Simulation summary

We ran r²SCAN+rVV10 on Hf(SO4)2 [Pnma, no. 62] and found that its ρ is 4.90 g/cm^3, its energy relative to competing phases is -129 meV atom⁻¹ and its cohesive energy Ec is 5.35 eV atom⁻¹.
We ran r²SCAN+rVV10 on the (120) surface of Tl2Ag2GeTe4 [Fmm2] and found that its specific surface energy is 0.38 J/m^2.
When MgZn3Se4 [I-42m] is calculated with HSEsol, the static dielectric constant ε0 is 8.4.
We ran r2SCAN on Zn2GeS4 [I-42m, no. 121] (temperature: 300) and found that its κL along the highest-κ direction at 300 K (r2SCAN, BTE) is 16.78 W/mK, its mean κ_lat at 300 K with no phonon–isotope scattering (r2SCAN phonon BTE) is 13.11 W/mK, its relative weight of four-phonon processes in the scattering of heat-conducting phonons at 300 K (r2SCAN Boltzmann transport) is 9.8 %, its MFP below which phonons contribute 50% of κ_lat at 300 K (r²SCAN, BTE) is 154.1 nm, its κph,a (300 K, r2SCAN BTE) is 10.40 W/mK and its b-axis lattice thermal conductivity at 300 K from the Boltzmann transport equation with r2SCAN is 10.40 W/mK.
We ran r²SCAN+rVV10 on Ag2ZnSnS4 [I-42m] and found that its electron density-of-states effective mass is 0.15 m₀, its density of states effective mass of holes mdh is 1.78 m₀, its smallest splitting between the lowest and next conduction bands near the conduction band minimum is 2.09 eV, its minimum directional electron effective mass is 0.14 m₀, its m*e along the heaviest axis is 0.22 m₀ and its magnitude of the exchange splitting of the conduction band edge is 0.00 eV.
When the (100) surface of SrZnSnSe4 [Ama2] is calculated with r²SCAN+rVV10, the specific surface energy is 0.53 J/m^2.
When Tl2Mn3S6 [C2/m, no. 12] is calculated with r2SCAN, the volume per atom is 21.8 Å³/atom.
We ran r2SCAN on Ir4Si5 [P21/m, no. 11] and found that its volume per atom is 14.5 Å³/atom.
When the (0001) facet of V2Mn3Ga [P-3m1, no. 164] is calculated with r2SCAN, the work function φ is 4.54 eV.
When rutile GeO2 [P42/mnm] is calculated with a calculation of effective masses (r²SCAN on HSE06's structure, without spin-orbit coupling), the VB1–VB2 splitting at the VBM is 0.82 eV.
When fergusonite LaNbO4 [C2/c, no. 15] is calculated with r²SCANh, the theoretical band gap Eg is 5.19 eV. In the lab, it shows a band gap of 4.35 eV (monoclinic fergusonite, powder, UV-vis diffuse reflectance).
We ran RPBE on Co3O2(BO3) ludwigite (compare: mixture) and found that its volume calculated with the RPBE functional is 9.56 Å³/atom, its ΔEf (RPBE) is -1.100 eV atom⁻¹ and its largest atomic magnetic moment calculated with the RPBE functional is 2.39 μ_B. Measurements on it find a volume of 9.47 Å³/atom (diffraction).
We ran ensemble Monte Carlo (on r²SCAN's valleys corrected by HSE06) on Hg2GeSe4 [I-4, no. 82] and found that its mean electron velocity over the first 50 nm of travel (E = 20 kV/cm) is 1.25 10⁷ cm/s and its electron drift velocity at 20 kV/cm is 1.391 10⁷ cm/s.
We ran r2SCAN on Ca2Pd3Au [R-3m, no. 166] and found that its ρ is 8.53 g/cm^3, its energy relative to competing phases is -14 meV atom⁻¹, its cohesive energy Ec is 4.06 eV atom⁻¹ and its density of states at the Fermi energy is 0.39 per eV per atom.
We ran r2SCAN on Na3NiO3 [P-1, no. 2] and found that its volume per atom is 13.4 Å³/atom.
When Mn2FeO5 [Cmcm, no. 63] is calculated with r²SCAN+rVV10, the volume per atom is 10.8 Å³/atom.